DFT results

| crystal | symmetry | system | method | remark | result | observed |
|---|---|---|---|---|---|---|
| HCrO2 | Pm | +1.2% uniaxial strain along [001] | GGA-PBEsol | - | maximum spin magnetic moment on a single atom 2.698 Bohr magnetons; strain energy Es 0.419 meV per atom; uniaxial stress (tension positive) 1.416 GPa | - |
| ZnSnCl6 | R-3 | - | MACE-MPA-0 (machine-learned potential) | - | polycrystalline shear modulus in the Voigt-Reuss-Hill approximation 12.72 GPa; E_Hill 31.19 GPa; C11 29.88 GPa; C12 4.65 GPa; C13 14.91 GPa; C33 58.20 GPa | - |
| Ag3In3Bi2 | Pm | - | r²SCAN | - | cell volume per atom 24.8 Å^3/atom | - |
| Ni | Fm-3m | started as Fmmm | GGA-PBE | - | C12 156.8 GPa; C44 129.5 GPa; maximum spin magnetic moment on a single atom 0.669 Bohr magnetons; energy relative to fcc 0.00 meV per atom; νH 0.292; polycrystalline longitudinal elastic wave velocity vl 6.000 km/s | C12 147.3 GPa (fcc), C44 124.7 GPa (single crystal, 293 K, adiabatic), ordered moment 0.62 μB (for Ni, neutron scattering), Poisson's ratio 0.31 (293 K), longitudinal speed of sound 5608 m/s, or 5.608 km/s (293 K, unmagnetized, soft) |
| Si3C | P3m1 | at 6 GPa | GGA-PBEsol | - | mean nearest-neighbour distance 1.990 Å | - |
| Ba3ZrSn2O9 | P-3m1 | - | r²SCAN | - | electron effective mass m* 0.35 m_e | - |
| AgNNa2 | No. 123 | - | MS2 | doubtful: it includes the strain energy of another functional's geometry | E_f 0.26 eV atom⁻¹ | - |
| Zn2SSe | P-4m2 | - | DFT-LDA | doubtful: it includes the strain energy of another functional's geometry | E_f -0.77 eV atom⁻¹ | - |